Calculated properties

crystal, space group, method, remark, formation energy per atom [eV atom⁻¹], experiment
Sn2Ta3SbO12, "P1, no. 1", vdW-DF-cx, doubtful: it includes the strain energy of another functional's geometry, -2.43, -
Au2ZnSnS3Te, "Cm, no. 8", GGA-PBEsol, -, -0.20, -
TaCu3, "Pm-3m, no. 221", r²SCAN, -, 0.37, -
In3Ga2P2Bi3, C2, DFT-LDA, doubtful: it includes the strain energy of another functional's geometry, -0.05, -
NbB2, "I4_1/amd, no. 141", r²SCAN, -, -0.74, "NbB2 (P6/mmm): formation enthalpy = -198 kJ/mol (298 K, calorimetry)"
ScAgZnAl, "F-43m, no. 216", PBEsol+SOC, -, -0.36, -
InGa3PBi3, "Pmm2, no. 25", r²SCAN, -, -0.05, -
BaCaIn2AsP, "C2/m, no. 12", MACE-MPA-0 (machine-learned potential), -, -0.63, -
ScFeO3, "Amm2, no. 38", HSE, not the ground state, -2.69, -
Hf2TiInC, "P4/mmm, no. 123", SCAN, -, -0.63, -
RbTlBa2Br6, "R3, no. 146", LAK, doubtful: it includes the strain energy of another functional's geometry, -2.23, -
Ba2As, "Fm-3m, no. 225", r2SCAN-L, -, -1.03, -